{"compound": "alpha-germanium selenide", "space_group": "Pnma", "method": "DD-r2SCANH", "calculated energy band gap [eV]": 1.42, "experiment": "band gap = 1.1 eV (orthorhombic distorted rocksalt)"}
{"compound": "Cd2Mg2SeTe3", "space_group": "R3m", "method": "vdW-DF-cx", "calculated energy band gap [eV]": 1.18}
{"compound": "TaSeS", "space_group": "P2/m", "method": "HSE12s", "calculated energy band gap [eV]": 0.00, "experiment": "TaSeS (1T, P-3m1): band gap = 0 eV (a metal, no gap)"}
{"compound": "MoSi2-type Ti2Pd", "space_group": "I4/mmm", "system": "-0.75% biaxial strain in the (110) plane", "method": "HSE06", "calculated energy band gap [eV]": 0.00}
{"compound": "Mg3Cd2O5", "space_group": "C2/m", "method": "PBEsol+U", "calculated energy band gap [eV]": 1.40}
{"compound": "MgCd2Zn2Se5", "space_group": "R3m", "method": "PBEsol", "calculated energy band gap [eV]": 0.91}
{"compound": "Mo3WIr2Cu2", "space_group": "C222", "method": "HSE06", "calculated energy band gap [eV]": 0.00}
{"compound": "In2SbSe", "space_group": "P4/mmm", "method": "HSE06", "calculated energy band gap [eV]": 0.00}
{"compound": "MnFeB2", "space_group": "Amm2", "system": "ε_biax = +4.5% in the (001) plane, all other strains zero", "method": "AM05", "calculated energy band gap [eV]": 0.00}
{"compound": "Sr4As", "space_group": "Pm-3m", "system": "on the lattice of Ba4As", "method": "HISS+SOC", "calculated energy band gap [eV]": 0.00}
{"compound": "Cd3ZnTe3S", "space_group": "Pmm2", "system": "+1% uniaxial strain along [001]", "method": "DD-RSH-CAM+SOC", "calculated energy band gap [eV]": 1.36}
{"compound": "Cu2CdCl4", "space_group": "P-42m", "method": "LDA (VWN)", "calculated energy band gap [eV]": 0.65}
{"compound": "RbCoSe2", "space_group": "I-4m2", "method": "rev-vdW-DF2+SOC", "calculated energy band gap [eV]": 0.00}
{"compound": "CaPtO3", "space_group": "Cmcm", "method": "LDA", "calculated energy band gap [eV]": 1.19}
{"compound": "Mg5STe4", "space_group": "R3m", "method": "r2SCAN", "calculated energy band gap [eV]": 2.49}
{"compound": "Ga2Te5 (digallium pentatelluride)", "space_group": "I4/m", "method": "r2SCAN", "calculated energy band gap [eV]": 1.28, "experiment": "Ga2Te5 (I4/m): smallest direct gap = 1.36 eV (film, optical absorption corrected for scattering)"}
{"compound": "Sr2GeO4 (strontium orthogermanate)", "space_group": "I4/mmm", "system": "ε_biax = +1.5% in the (001) plane, all other strains zero", "method": "LDA", "calculated energy band gap [eV]": 2.52}
{"compound": "Rb2GeF4Br2", "space_group": "I4/mmm", "method": "MVS", "calculated energy band gap [eV]": 5.07}
{"compound": "Cu2InGaTe4", "space_group": "I-4", "system": "+2.25% biaxial strain in the (110) plane", "method": "TASK", "calculated energy band gap [eV]": 0.69, "experiment": "Cu2InGaTe4 (alloy, I-42d): band gap = 1.27 eV (film, optical absorption)"}
{"compound": "HfNbS2Te2", "space_group": "P3m1", "method": "r2SCAN+rVV10", "calculated energy band gap [eV]": 0.00}
{"compound": "YScO4", "space_group": "Cm", "system": "(010)-plane biaxial strain: +1%", "method": "HSE06", "calculated energy band gap [eV]": 5.43}
{"compound": "Zr2Ag", "space_group": "Immm", "method": "HSE06", "calculated energy band gap [eV]": 0.00}
{"compound": "ScHfTaO6", "space_group": "P42nm", "system": "+4.5% axial strain in the [100] direction", "method": "evGW0@r2SCAN", "calculated energy band gap [eV]": 5.37}
{"compound": "SrBiAsO6", "space_group": "P312", "system": "(0001)-plane biaxial strain: +1.2%", "method": "HSE06", "calculated energy band gap [eV]": 3.15}
{"compound": "HfZrTiN2", "space_group": "R3m", "method": "HSEsol", "calculated energy band gap [eV]": 0.00}
{"compound": "SiGe3O8", "space_group": "P-4", "system": "(001)-plane biaxial strain: -1.2%", "method": "r2SCAN", "calculated energy band gap [eV]": 4.91}
{"compound": "CsRbLi4BiSb", "space_group": "Pmm2", "method": "sX-LDA", "calculated energy band gap [eV]": 0.60}
{"compound": "BeCd5S4Se2", "space_group": "Cm", "method": "evGW0@PBEsol", "calculated energy band gap [eV]": 2.05}
{"compound": "Ti2Au2Cu2InAl", "space_group": "P-4m2", "method": "BEEF-vdW", "calculated energy band gap [eV]": 0.00}
{"compound": "Al3As2Sb", "space_group": "P3m1", "method": "PBEsol", "calculated energy band gap [eV]": 0.36}
{"compound": "NaIn2GaF6", "space_group": "Fm-3m", "method": "LDA", "calculated energy band gap [eV]": 2.94}
{"compound": "HfTiCN", "space_group": "P-6m2", "method": "revTPSS", "calculated energy band gap [eV]": 0.00}